Calculated properties

Task: estimate the BLYP result for the Cr_Mn defect (site 1 of 5) in intermetallic Mn₁₄FeCo (P4/mmm, No. 123) (1 in every 28 substituted) (remark: doubtful).
Answer: density of states within about 0.4 eV of the Fermi level 1.509 states/eV per atom, spin polarisation near the Fermi level 3.12 %, net spin moment of the cell 2.215 μB and largest spin moment on one atom 0.854 μB

Q: What does PBEsol give for Ra₂IrNiO₆ (radium iridium nickel oxide) (Fm3̄m, No. 225) (remark: doubtful: the moment doesn't fit the electron count, so bands are partly filled on this k-mesh)?
A: The density of states within about 0.4 eV of the Fermi level is 0.495 states/eV per atom, the spin polarisation near the Fermi level is 1.74 % and the largest spin moment on one atom is 1.614 μB.

Task: estimate the HSE06 result for SnSTe (Imma, No. 74).
Answer: density of states within about 0.4 eV of the Fermi level 0.148 states/eV per atom

Task: estimate the vdW-DF3-opt2 result for the Al_Ge defect (site 5 of 7) in Ge₇C₅ (Cm, No. 8) (1 in every 21 substituted).
Answer: density of states within about 0.4 eV of the Fermi level 0.115 states/eV per atom

Q: What does vdW-DF-cx give for the neutral V_Ga defect (next to 4 Au and 6 Cu) in intermetallic Au₃Cu₇Ga₄ (P1̄, No. 2) (28-atom supercell)?
A: The density of states within about 0.4 eV of the Fermi level is 0.305 states/eV per atom.

Task: estimate the r2SCAN result for intermetallic Ta₂AgAl₃ (P6₃/mmc, No. 194).
Answer: density of states within about 0.4 eV of the Fermi level 0.262 states/eV per atom

Q: What does PBEsol give for the Br_O defect (5-fold site) in LaFeO₃ (lanthanum iron oxide) (Pnma, No. 62) (1 in every 24 substituted)?
A: The density of states within about 0.4 eV of the Fermi level is 0.513 states/eV per atom, the spin polarisation near the Fermi level is -68.64 % and the largest spin moment on one atom is 3.269 μB.

Q: What does r2SCAN give for BaCuPd₂O₄ (barium copper palladium oxide) (Ama2, No. 40)?
A: The density of states within about 0.4 eV of the Fermi level is 0.395 states/eV per atom and the energy of mixing from BaCu3O4 and BaPd3O4 in the Pm-3n structure is -15.68 meV/atom.

Q: What does HLE17 give for the neutral V_Hf defect (site 3 of 3) in Hf₃Zr₃CN₃ (P1, No. 1) (30-atom supercell)?
A: The density of states within about 0.4 eV of the Fermi level is 0.524 states/eV per atom.

Task: estimate the MN15-L result for gamma′-Ni₃Al.
Answer: density of states within about 0.4 eV of the Fermi level 0.702 states/eV per atom, spin polarisation near the Fermi level -58.01 % and largest spin moment on one atom 0.344 μB
Experimentally, Ni3Al (Pm-3m) has an ordered moment of 0.075 μB (cubic Cu3Au type (L1_2), for Ni, magnetisation).

Task: estimate the HSE06 result for SrCu2O3 (Cmmm).
Answer: density of states within about 0.4 eV of the Fermi level 0.236 states/eV per atom

Q: What does PBEsol give for Sc₂Ir₂O₇ (scandium iridium oxide) (Fd3̄m, No. 227)?
A: The density of states within about 0.4 eV of the Fermi level is 0.499 states/eV per atom.

Task: estimate the HSE03 result for intermetallic RhNiAl₂ (P4/mmm, No. 123) (remark: doubtful: the average over energy may be far from the value at the Fermi level itself, and can even change the other way).
Answer: density of states within about 0.4 eV of the Fermi level 0.397 states/eV per atom

Q: What does HSE06 give for the Ga_Ni defect (site 2 of 5) in intermetallic Fe₄Co₂PtNi₉ (Pmmm, No. 47) (x_Ga = 11.1%)?
A: The density of states within about 0.4 eV of the Fermi level is 0.232 states/eV per atom, the spin polarisation near the Fermi level is -8.76 %, the net spin moment of the cell is 23.15 μB and the largest spin moment on one atom is 3.525 μB.

Q: What does HSEsol give for intermetallic Ti₄Co₂Al₅ (P2/m, No. 10)?
A: The density of states within about 0.4 eV of the Fermi level is 0.337 states/eV per atom.

Q: What does SCAN give for CuAu-type NbIr?
A: The density of states within about 0.4 eV of the Fermi level is 0.770 states/eV per atom.

Task: estimate the LDA result for the W_Nb defect in intermetallic Nb₂Pd (Fmmm, No. 69) (1 in every 18 substituted).
Answer: density of states within about 0.4 eV of the Fermi level 0.729 states/eV per atom

Task: estimate the HSE06 result for a neutral Pt vacancy in Hf4FePt (P4/mcc) (24-atom cell).
Answer: density of states within about 0.4 eV of the Fermi level 0.761 states/eV per atom

Q: What does PBEsol give for the neutral V_O defect (site 4 of 5) in alpha-FeMoO₄ (C2/m, No. 12) (24-atom supercell)?
A: The density of states within about 0.4 eV of the Fermi level is 0.431 states/eV per atom, the spin polarisation near the Fermi level is -93.54 %, the net spin moment of the cell is 14 μB and the largest spin moment on one atom is 3.323 μB.

Q: What does r2SCAN give for the Zn_Mg defect (site 1 of 5) in intermetallic Mg₁₂In₃Bi (P4/mmm, No. 123) (1 in every 24 substituted) (remark: doubtful)?
A: The density of states within about 0.4 eV of the Fermi level is 0.349 states/eV per atom.

Task: estimate the HSEsol result for the neutral Caᵢ defect in intermetallic Ca₃Mg₄ (P6₃/m, No. 176) (28-atom supercell).
Answer: density of states within about 0.4 eV of the Fermi level 0.611 states/eV per atom

Q: What does PBEsol give for the neutral Mo_Si defect (site 3 of 3) in MoCo₃Si₅ (molybdenum cobalt silicide) (I4̄m2, No. 119) (36-atom supercell)?
A: The density of states within about 0.4 eV of the Fermi level is 0.316 states/eV per atom.

Q: What does r2SCAN+rVV10+SOC give for BaZnAlSi₂ (barium zinc aluminum silicide) (I4̄m2, No. 119)?
A: The density of states within about 0.4 eV of the Fermi level is 0.347 states/eV per atom.

Task: estimate the LDA+SOC result for C15 ThOs₂.
Answer: density of states within about 0.4 eV of the Fermi level 0.986 states/eV per atom